BaRhPt2Ga4 (space group R-3m)
functional: r2SCAN
mean atomic volume: 19.2 A^3/atom

CsAgPuTe<sub>3</sub> (space group Cmcm, no. 63)
functional: r2SCAN+rVV10
mean atomic volume: 35.6 A^3/atom

Rb2CO3 (space group P21/c)
functional: r2SCAN
mean atomic volume: 18.0 A^3/atom
observed: volume = 17.98 Å³/atom (diffraction)

FrNdSe<sub>2</sub> (space group R-3m, no. 166)
functional: r2SCAN+rVV10
mean atomic volume: 35.0 A^3/atom

TlInSn<sub>2</sub>Br<sub>6</sub> (space group R3, no. 146)
functional: r2SCAN+rVV10
mean atomic volume: 34.1 A^3/atom

YZrTe<sub>3</sub> (space group P2<sub>1</sub>/m, no. 11)
functional: r2SCAN+rVV10
mean atomic volume: 29.6 A^3/atom

CsRuS2 (space group C2/m)
functional: r2SCAN+rVV10
mean atomic volume: 27.3 A^3/atom

Rb<sub>2</sub>PuBr<sub>2</sub>Cl<sub>4</sub> (space group C2/m, no. 12)
functional: r2SCAN+rVV10
mean atomic volume: 31.9 A^3/atom